First-principles data

Compound	Symmetry	observed	Functional	Result
BCT-zinc oxide	-	ZnO (P63mc): band gap 3.37 eV (powder, 10 K, photoluminescence)	DFT-LDA	computed smallest direct gap 1.000 eV
In4PAs3	Amm2	-	DFT-LDA	energy relative to the Pmm2 order 1.596 meV/atom